Longitudinal speed of sound: calculated and measured

wollastonite-type CaGeO3
- calculated, r²SCAN: 6.22 km/s
- measured: 6.01 km/s (wollastonite)

rock-salt RbCl
- calculated, LDA: 3.36 km/s
- calculated, r²SCAN: 3.177 km/s
- calculated, revTPSS: 2.99 km/s
- calculated, AM05: 2.96 km/s
- calculated, PBEsol: 3.118 km/s
- measured: 3.093 km/s (NaCl structure, polycrystal, derived from elastic constants and density, VRH average)

spinel Co2TiO4 (Fd-3m)
- calculated, PET-OMat-S (machine-learned potential): 6.964 km/s
- calculated, PBEsol: 7.126 km/s
- measured: 6.97 km/s (spinel, polycrystal)

stannite-type Cu2CoSnS4
- calculated, r²SCAN: 5.12 km/s
- measured: 4.398 km/s (stannite, ceramic, 97% dense, 300 K, ultrasonic)

SrCuSb (P63/mmc)
- calculated, r²SCAN: 4.232 km/s
- calculated, PET-OMat-S (machine-learned potential): 3.941 km/s
- calculated, PBEsol: 4.147 km/s
- calculated, r²SCAN+rVV10: 4.3 km/s
- measured: 4.24 km/s (at room temperature, by ultrasonic pulses, on a polycrystal)
- measured: 4.237 km/s (polycrystal, 295 K, ultrasonic pulse)

AgCrSe2 (R3m)
- calculated, r²SCAN: 4.11 km/s
- calculated, r²SCAN, from the elastic constants: 4.11 km/s
- measured: 3.651 km/s (295 K, ultrasonic pulse-echo)
- measured: 3.65 km/s (at room temperature, by the ultrasonic pulse-echo method)

In4Se3 (Pnnm)
- calculated, r²SCAN: 2.93 km/s
- calculated, revPBE+D3: 3.13 km/s
- calculated, PBE: 2.75 km/s
- calculated, LDA: 3.23 km/s
- calculated, PBEsol: 3.09 km/s
- measured: 3.15 km/s (polycrystal, ultrasonic measurement)

frankdicksonite (BaF2)
- calculated, HSE06: 4.341 km/s
- calculated, PBEsol: 4.385 km/s
- calculated, r²SCAN: 4.409 km/s
- calculated, LDA: 4.56 km/s
- calculated, PBE: 4.256 km/s
- measured: 4.35 km/s (fluorite, polycrystal)
- measured: 4.342 km/s (fluorite, 298 K, Hill average, pulse superposition)

chalcopyrite CuFeS2
- calculated, r²SCAN: 5.31 km/s
- calculated, revTPSS: 4.93 km/s
- calculated, PBE: 5 km/s
- calculated, LDA: 4.62 km/s
- calculated, PBEsol: 4.92 km/s
- measured: 4.72 km/s (tetragonal chalcopyrite, ceramic, 300 K, ultrasonic 5 MHz transducer)

Cu2CoSnSe4 (I-42m)
- calculated, r²SCAN: 4.21 km/s
- measured: 3.754 km/s (stannite, ceramic, 97% dense, 300 K, ultrasonic)

Be2SiO4 (R-3)
- calculated, r²SCAN: 10.5 km/s
- calculated, r²SCAN, from the elastic constants: 10.53 km/s
- measured: 10.79 km/s (isotropic average of measured elastic constants)

β-Mn2GeO4
- calculated, r²SCAN+U: 6.87 km/s
- measured: 7.2 km/s (polycrystal, 97.9% dense, ultrasonic pulse superposition)